According to HSE06, tetragonal Ir5Ni3 (I-4m2) (remark: doubtful: it includes the strain energy of another functional's geometry) has a formation energy per atom of 0.18 eV atom⁻¹. According to r2SCAN, Mg2Hg2ZnTe5 (R3m) (R3m order with 0% unlike pairs) has a volume per atom of 33.4 A^3/atom. At the PBEsol level, cubic niobium-tin (+2% biaxial strain in the (001) plane) (remark: doubtful) shows a strain energy E_s of 6.821 meV/atom. When MnFe2Si (Fm-3m) is measured, the volume is 10.92 Å³/atom (diffraction). At the PBEsol level, L21 MnFe2Si shows a volume per atom of 10.6 A^3/atom. Measurements on unstrained Fe0.7Ni0.3 (alloy) find a saturation moment per atom of 2.272 μB (2 K, mean moment, mainly bcc with minor fcc before annealing). At the PBEsol level, Fe7Ni3 (C2/m) (-1% uniaxial strain along [001]) shows a net spin moment of 1.72 μB/atom. According to PET-OMat-S (machine-learned potential), orthorhombic Ta4ReWTiMn (Pmm2) (remark: without LO-TO splitting) has a maximum zone-center phonon frequency (no LO-TO splitting) of 252 cm⁻¹. When unstrained ZnGeAs2 (I-42d) is measured, the band gap is 1.15 eV. According to r²SCAN0, chalcopyrite zinc germanium arsenide (I-42d) (+2.4% uniaxial strain along [100]) has a calculated band gap of 1.69 eV. At the r2SCAN level, rhombohedral Ga7AlP4Sb4 (R3m) shows a volume per atom of 24.5 A^3/atom.